First-principles data

A neutral vacant Ru site (Va_Ru) (next to 2 Nb, 2 Ta and 4 Ti) in tetragonal Ti-Ta-Nb-Ru compound Ti3Ta2NbRu6 (space group #139) (24-atom cell) was studied in r2SCAN+SOC, where its density of states within about 0.4 eV of the Fermi energy equals 0.665 states/eV per atom. Within HISS, the (001) surface of YIr4Ga6 (space group I-42m) (13.8 Å film) is found to have a work function φ of 4.50 eV. Within OFR2, Na substituting for Hf in AlB2-type HfB2 (space group P6/mmm) (1 in 8) is found to have a density of states within about 0.4 eV of the Fermi energy of 0.136 states/eV per atom. The (001) face of cubic cerium oxide (CeO) (space group #225) (14.8 Å film) was studied in HSE06, where its density of states within about 0.2 eV of the Fermi energy equals 0.526 states/eV per atom. monoclinic Sc-Pt-Sn compound Sc2PtSn (space group #11) was studied in PBEsol, where its cell volume per atom equals 20.2 Å^3/atom. Within HSEsol, the tetragonal ordered PbS0.5Se0.5 (110) surface (space group #141) (8.5 Å film) is found to have a theoretical energy gap of 1.79 eV. Measurements on bulk PbS0.5Se0.5 (alloy, Fm-3m) find a band gap of 0.33 eV (300 K). The (001) face of monoclinic palladium selenide (Pd5Se2) (space group #15) (13.6 Å film) was studied in PBEsol, where its theoretical energy gap equals 0.00 eV. Within MACE-MPA-0 (machine-learned potential), a neutral vacant Cu site (Va_Cu) in tetragonal Pt-Au-Cu compound Pt4AuCu (space group #123) (24-atom cell, from the pure elements) is found to have a defect formation enthalpy ΔHf of 1.49 eV. Within PBEsol, TlCrBF6 (space group P1) (remark: doubtful) is found to have an a-axis length of 4.706 Å and a cell parameter along the b axis of 5.303 Å. the tetragonal Nb-Rh compound NbRh (101) surface (space group #123) (9.1 Å film) was studied in LDA, where its work function φ equals 4.86 eV. Within r2SCAN, monoclinic yttrium niobium carbide (Y2Nb2C3) (space group #12) is found to have an a-axis length of 11.72 Å, a cell parameter along the b axis of 3.406 Å, a c-axis length of 5.796 Å, a density of 6.039 g/cm3, a mean nearest-neighbour distance of 2.249 Å and a lattice angle β of the conventional cell of 108.3 °. Within HSE06+D3, Mo3S3SeTe2 (space group Cm) is found to have a cell volume per atom of 20.5 Å^3/atom. trigonal CdHgSSe (space group #156) was studied in r2SCAN+D3(BJ)-ATM, where its enthalpy of formation equals -0.51 eV/atom. antiperovskite CSnY3 was studied in LDA, where its density of states within about 0.4 eV of the Fermi energy equals 0.426 states/eV per atom. Within PBEsol, Fe3Ru5Co2Ni4 (space group Amm2) (remark: doubtful) is found to have an enthalpy of formation of 0.10 eV/atom. the tetragonal Ti-Ni-Cu compound TiNi5Cu2 (100) surface (space group #139) (7.2 Å film) was studied in r2SCAN+rVV10, where its γ_surf equals 2.68 J/m². Within PBEsol+D3, the monoclinic BaCF (010) surface (space group #12) (4.3 Å film) is found to have an electron affinity χ of 0.84 eV. Within PET-OMat-S (machine-learned potential), the (010) surface of Y2NiGe (space group P21/m) (6.1 Å film) is found to have a γ_surf of 1.22 J/m². orthorhombic Pb3SeTe2 (space group #59) was studied in PBEsol, where its cell volume per atom equals 31.6 Å^3/atom. Within PBEsol, Ba2Mg6Sn3 (space group P31m) is found to have a density of states within about 0.4 eV of the Fermi energy of 0.381 states/eV per atom. Within r2SCAN, a neutral Ir antisite on the Ni site (Ir_Ni) in hexagonal La-Ir-Ni compound LaIr3Ni2 (space group #191) (36-atom cell) is found to have an avg. 1NN radial relaxation around the defect (+ outward, − inward) of 0.048 Å and a maximum atomic displacement in the host lattice of 0.057 Å. A neutral Lu vacancy in LuSi2NbO8 (space group I-4) (60-atom cell, from the pure elements) was studied in r2SCAN, where its defect formation enthalpy ΔHf equals 15.74 eV. Within rev-vdW-DF2, monoclinic platinum tin molybdenum sulfide (PtSnMoS6) (space group #5) is found to have a theoretical energy gap of 0.17 eV. Within r2SCAN+D4, BaCdOPo (space group P63mc) (remark: doubtful: it includes the strain energy of another functional's geometry) is found to have an enthalpy of formation of -1.63 eV/atom. Within r2SCAN, a Hf-on-Nb substitution (Hf_Nb) in tetragonal niobium chromium nitride (NbCrN) (space group #129) (1 in 8) (remark: doubtful) is found to have an energy of substitution of -1.09 eV. Within LDA, cubic BiCu6PS8 (space group #216) (remark: doubtful: it includes the strain energy of another functional's geometry) is found to have an enthalpy of formation of -0.24 eV/atom. tetragonal niobium boride (Nb3B2) (space group #127) was studied in r2SCAN, where its a-axis length equals 6.208 Å, its c-axis length equals 3.292 Å, its density equals 7.863 g/cm3, its mean nearest-neighbour distance equals 2.229 Å and its minimum distance between any two atoms equals 1.850 Å. When it is measured, a = 6.185, c = 3.28 Å (tetragonal) and the density is 7.99 g/cm³ (D5a, tetragonal, calculated from lattice constants, X-ray). orthorhombic CdSeTeZn (space group #24) was studied in PBEsol, where its theoretical largest Eg near the Fermi energy equals 0.721 eV and its theoretical energy separation between the highest filled and lowest empty states equals 0.721 eV. Within PBEsol, W substituting for Ti (next to 2 Au, 6 Ga and 4 Ti) in Ti6AuGa5 (space group Immm) (1 in 18) is found to have an energy of substitution of 1.13 eV. the tetragonal Ta-Rh-Al compound TaRh4Al5 (110) surface (space group #123) (8.3 Å film) was studied in SG4, where its work function φ equals 4.61 eV. tetragonal ordered Sc3In0.25Al0.75 (space group #123) was studied in HSE06, where its density of states within about 0.4 eV of the Fermi energy equals 1.103 states/eV per atom. monoclinic AsCrS4 (space group #12) was studied in optB88-vdW, where its largest local magnetic moment (spin contribution) equals 2.900 μB.